First-principles data

## TiVNi [Cmcm]
DFT-r2SCAN results
V/N: 13.6 A^3/atom

## Tl$_{2}$PbF$_{6}$ [Fm$\bar{3}$m]
r2SCAN+rVV10 results
V/N: 17.7 A^3/atom

## Na$_{3}$NiH$_{5}$ [P4/nmm]
DFT-PBE results
V/N: 11.3 A^3/atom

## MgNiP [I41md]
DFT-r2SCAN results
V/N: 14.9 A^3/atom

## Sr5Al9 [R-3m]
DFT-r2SCAN results
V/N: 25.2 A^3/atom
experimental value: volume = 25.47 Å³/atom (diffraction)

## FeCrVO$_{7}$ [C2/m]
r2SCAN+U results
V/N: 14.4 A^3/atom

## stannite-type Cu$_{2}$CdSnS$_{4}$
r2SCAN+rVV10 results
V/N: 20.9 A^3/atom

## V$_{2}$RuOs [Fm$\bar{3}$m], nonmagnetic calculation
DFT-r2SCAN results
V/N: 13.4 A^3/atom

## Zr$_{2}$CCl$_{2}$ [P$\bar{3}$m1], nonmagnetic calculation
r2SCAN+rVV10 results
V/N: 18.3 A^3/atom

## Fe$_{2}$(PO$_{4}$)F$_{3}$ [P2$_{1}$]
DFT-PBE results
V/N: 19.1 A^3/atom

## Mn$_{2}$SnN$_{4}$ [Fd$\bar{3}$m]
DFT-r2SCAN results
V/N: 10.7 A^3/atom

## NaCrZrF7 [C2/m]
r2SCAN+U results
V/N: 13.8 A^3/atom

## CsLuO2 [P63/mmc]
r2SCAN+rVV10 results
V/N: 17.5 A^3/atom

## Ti4MoSiB2 [I4/mcm]
DFT-r2SCAN results
V/N: 13.2 A^3/atom

## Li2Pt2Ga3Sn [R3m]
DFT-r2SCAN results
V/N: 15.3 A^3/atom

## LaLu$_{2}$BiO$_{6}$ [Pmn2$_{1}$]
DFT-r2SCAN results
V/N: 14.6 A^3/atom

## AgAuIr$_{2}$O$_{4}$ [R$\bar{3}$m]
vdW-DF3-opt2 results
V/N: 13.3 A^3/atom

## KBePO$_{4}$ [R3]
DFT-r2SCAN results
V/N: 12.8 A^3/atom
experimental value: KBePO4 (Pna21): volume = 12.51 Å³/atom (diffraction)

## CsV2S2F [P4/mmm]
DFT-r2SCAN results
V/N: 21.2 A^3/atom

## NaVF$_{3}$ [Cc]
r2SCAN+U results
V/N: 13.3 A^3/atom

## KTiF$_{5}$ [Cmcm]
DFT-PBE results
V/N: 17.3 A^3/atom

## cryolite-type Na$_{3}$YCl$_{6}$
DFT-PBE results
V/N: 26.3 A^3/atom
experimental value: volume = 25.23 Å³/atom (293 K, diffraction)

## AuScSe$_{2}$ [R$\bar{3}$m]
r2SCAN+rVV10 results
V/N: 25.6 A^3/atom

## GeI2 [Fd-3m]
DFT-r2SCAN results
V/N: 37.3 A^3/atom
experimental value: GeI2 (P-6m2): volume = 32.94 Å³/atom (diffraction)

## Na$_{3}$MnO$_{4}$ [Pmn2$_{1}$]
r2SCAN+U results
V/N: 14.5 A^3/atom

## Cs$_{2}$AgF$_{6}$ [I4/mmm], nonmagnetic calculation
r2SCAN+rVV10 results
V/N: 19.6 A^3/atom

## LaAuAl [Imm2]
DFT-r2SCAN results
V/N: 23.7 A^3/atom

## Nb9Se [P21/m]
r2SCAN+rVV10 results
V/N: 17.8 A^3/atom

## Sr$_{2}$As$_{2}$O$_{3}$Se$_{2}$ [C2]
DFT-r2SCAN results
V/N: 22.2 A^3/atom

## RbMn$_{2}$HTe$_{2}$ [P4/mmm]
r2SCAN+rVV10 results
V/N: 24.3 A^3/atom

## LuYCo$_{10}$ [P6/mmm]
DFT-PBE results
V/N: 13.7 A^3/atom

## Ba$_{3}$SiO [Pm$\bar{3}$m]
r2SCAN+rVV10 results
V/N: 30.4 A^3/atom